At the DFT (PBEsol) level, Ba$_3$Ge$_2$Si$_2$ (Immm) shows a cell volume per atom of 28 Å³ per atom.
According to DFT (PBEsol), Fe$_5$Si (P$\bar{3}$m1) has a cell volume per atom of 11 Å³ per atom.
At the DFT (PBEsol) level, Sr5CaLi4 (P4/mmm) shows a cell volume per atom of 39 Å³ per atom.
At the HSE06 hybrid DFT level, BaGeS$_2$O$_8$ (R$\bar{3}$m) shows a cell volume per atom of 13 Å³ per atom.
At the r2SCAN meta-GGA level, Ag2CdGeSSe3 (Cm) shows a cell volume per atom of 26 Å³ per atom.
At the MACE-MPA-0 (machine-learned potential) level, Sc2Ge2O7 (P43212) shows a cell volume per atom of 12 Å³ per atom.
According to DFT (PBEsol), Sn5C (Fmmm) has a cell volume per atom of 30 Å³ per atom.
In the lab, unstrained CuH (P63mc) shows a volume of 8.36 Å³/atom (diffraction). At the DFT-LDA level, CuH (P6$_3$mc) ((0001) biaxial strain, ε = +1.2%) shows a cell volume per atom of 8 Å³ per atom.